β-HgS [F-43m, No. 216], substitutional Na impurity at the Hg site, 1 in 16 by HSE -> computed widest gap near the Fermi level 0.627 eV, computed gap between filled and empty levels 0.000 eV; vs lab value: HgS (F-43m): optical gap = 0.54 eV (film, absorption edge from transmission and reflection)
NbSeI3 [C2/c], Cl substituting for Se, 1 in 8 by DD-r2SCANH (remark: doubtful: a hybrid seldom loses a moment, so this one has probably kept a false state from its start) -> computed widest gap near the Fermi level 0.938 eV, computed gap between filled and empty levels 0.000 eV, net spin moment of the cell 0.002 μB, largest spin moment on one atom 0.015 μB
CdZn<sub>2</sub>SSe<sub>2</sub> [I-4m2, No. 119] by GGA-PBEsol -> computed widest gap near the Fermi level 1.029 eV, computed gap between filled and empty levels 1.029 eV
YSc<sub>6</sub>GaN<sub>8</sub> (yttrium scandium gallium nitride) [Pmm2, No. 25], neutral Y on the Sc site (site 5 of 6), 32-atom cell by SCAN0 (remark: doubtful: the cells may differ in a second way, such as a distortion that only some of them made, so their differences needn't come from the stated change) -> computed widest gap near the Fermi level 2.232 eV, computed gap between filled and empty levels 2.232 eV
CdIn2O4 [I41/amd], Ti substituting for Cd, 1 in 4 by HSE -> computed widest gap near the Fermi level 2.204 eV, computed gap between filled and empty levels 0.000 eV
double perovskite MgLa<sub>2</sub>GeO<sub>6</sub>, substitutional Sr impurity at the La site, 1 in 6 by mTASK (remark: doubtful: the cells may be in different spin or electronic states, so their differences needn't come from the stated change) -> computed widest gap near the Fermi level 6.021 eV
Ga<sub>4</sub>Al<sub>2</sub>PSb<sub>5</sub> [P3m1, No. 156] by HSE -> computed widest gap near the Fermi level 0.439 eV, computed gap between filled and empty levels 0.439 eV
Ti<sub>2</sub>PtNiSi<sub>2</sub> (titanium platinum nickel silicide) [R3m, No. 160], neutral Si vacancy (4-fold site), 24-atom cell by GGA-PBEsol -> computed widest gap near the Fermi level 0.271 eV, computed gap between filled and empty levels 0.000 eV
Sc2Zn2O5 [R3m], Y substituting for Sc (5-fold site), 1 in 8 by GGA-PBEsol -> computed widest gap near the Fermi level 2.308 eV, computed gap between filled and empty levels 2.308 eV
rocksalt SrO by r²SCAN -> computed widest gap near the Fermi level 3.750 eV, computed gap between filled and empty levels 3.750 eV; vs lab value: band gap = 5.8 eV
Ag<sub>2</sub>ZnGeTe<sub>4</sub> [I-4, No. 82] by mBJ -> computed widest gap near the Fermi level 0.838 eV, computed gap between filled and empty levels 0.734 eV
ZnBi<sub>2</sub>O<sub>6</sub> (zinc bismuth oxide) [P-31m, No. 162] by HSE -> computed widest gap near the Fermi level 1.167 eV, computed gap between filled and empty levels 1.167 eV; vs lab value: ZnBi2O6 (P42/mnm): optical gap = 1.7 eV (diffuse reflectance)
K<sub>2</sub>LaO<sub>6</sub>I [Fm-3m, No. 225] by AM05 -> computed widest gap near the Fermi level 2.522 eV, computed gap between filled and empty levels 2.522 eV
Pb6S5 [C2/m], Tl substituting for Pb (site 2 of 2), 1 in 18 by HSE -> computed widest gap near the Fermi level 0.361 eV, computed gap between filled and empty levels 0.000 eV
In<sub>2</sub>GaPSb<sub>2</sub> [I-4m2, No. 119] by HSE -> computed widest gap near the Fermi level 0.330 eV, computed gap between filled and empty levels 0.330 eV
Sr<sub>2</sub>SnO<sub>4</sub> (strontium tin oxide) [P4<sub>2</sub>/ncm, No. 138], substitutional Pt impurity at the Sn site, 1 in 4 by HSE -> computed widest gap near the Fermi level 2.895 eV, computed gap between filled and empty levels 2.895 eV; vs lab value: undoped Sr2SnO4 (Cmce): optical gap = 4.6 eV (roughly, at an unstated temperature, by optical absorption)
TiMnCoSn [F-43m], Mo substituting for Mn, 1 in 8 by HSE -> computed widest gap near the Fermi level 0.785 eV, computed gap between filled and empty levels 0.000 eV
KGaSb<sub>4</sub> (potassium gallium antimonide) [Pnma, No. 62] by GGA-PBEsol -> computed widest gap near the Fermi level 0.256 eV, computed gap between filled and empty levels 0.256 eV
CsSrF3 [P4/mbm], neutral Cs-on-Sr antisite, 40-atom cell by HSE -> computed widest gap near the Fermi level 6.999 eV, computed gap between filled and empty levels 0.643 eV, net spin moment of the cell 1 μB, largest spin moment on one atom 0.210 μB
MgVO<sub>3</sub> (magnesium vanadium oxide) [Cmcm, No. 63], substitutional Zn impurity at the vanadium site, 25% Zn by DD-r2SCANH (remark: doubtful) -> computed widest gap near the Fermi level 4.076 eV
škáchaite (CaCoC<sub>2</sub>O<sub>6</sub>), substitutional N impurity at the O site, 1 in 24 by r2SCAN+rVV10 -> computed widest gap near the Fermi level 0.972 eV, computed gap between filled and empty levels 0.972 eV
Ac2SH4 [R-3m], neutral H vacancy (11-fold site), 49-atom cell by HSE -> computed widest gap near the Fermi level 2.079 eV, computed gap between filled and empty levels 1.078 eV, net spin moment of the cell 1 μB, largest spin moment on one atom 0.034 μB
AcFBrI, substitutional S impurity at the F site in a sheet, 1 in 9 by HISS -> computed widest gap near the Fermi level 2.725 eV, computed gap between filled and empty levels 1.996 eV, net spin moment of the cell 1 μB, largest spin moment on one atom 0.647 μB
trigonal Cl6GeRbSc [No. 149], V_Cl^{0}, 27 atoms per supercell by DSH (remark: doubtful) -> computed widest gap near the Fermi level 3.369 eV
Cs<sub>2</sub>AuSb (cesium gold antimonide) [Cmcm, No. 63] by GGA-PBEsol -> computed widest gap near the Fermi level 1.024 eV, computed gap between filled and empty levels 1.024 eV
Ga<sub>4</sub>PAs<sub>3</sub> [Cm, No. 8] by GGA-PBEsol -> computed widest gap near the Fermi level 0.704 eV, computed gap between filled and empty levels 0.704 eV; vs lab value: Ga4PAs3 (alloy, F-43m): band gap = 1.72 eV (film, photoluminescence)
ScZnCrO<sub>4</sub> (scandium zinc chromium oxide) [Imma, No. 74], substitutional S impurity at the O site (next to 2 Cr, 1 Sc and 1 Zn), 1 in 16 by HSE -> computed widest gap near the Fermi level 4.001 eV, computed gap between filled and empty levels 4.001 eV, net spin moment of the cell 0.000 μB, largest spin moment on one atom 2.564 μB
ScAgZrS<sub>4</sub> (scandium silver zirconium sulfide) [Imma, No. 74] by GGA-PBEsol -> computed widest gap near the Fermi level 0.331 eV, computed gap between filled and empty levels 0.331 eV
CsNaPb<sub>2</sub>Br<sub>6</sub> (cesium sodium lead bromide) [R3, No. 146] by r²SCAN -> computed widest gap near the Fermi level 2.914 eV, computed gap between filled and empty levels 2.914 eV
Ba<sub>2</sub>Ca<sub>2</sub>As<sub>2</sub>O [I4/mmm, No. 139], neutral Ca on the Ba site, 35-atom cell by AK13 -> computed widest gap near the Fermi level 1.797 eV, computed gap between filled and empty levels 1.797 eV
Ba<sub>3</sub>CaGe<sub>2</sub>O<sub>8</sub> [P-3m1, No. 164], substitutional Se impurity at the O site (2-fold site), 1 in 16 by HSE -> computed widest gap near the Fermi level 4.901 eV, computed gap between filled and empty levels 4.901 eV
Ca<sub>2</sub>SnGeSe<sub>4</sub> [P2/m, No. 10], neutral Li in an interstitial position, 32-atom cell by HSE -> computed widest gap near the Fermi level 1.530 eV, computed gap between filled and empty levels 0.000 eV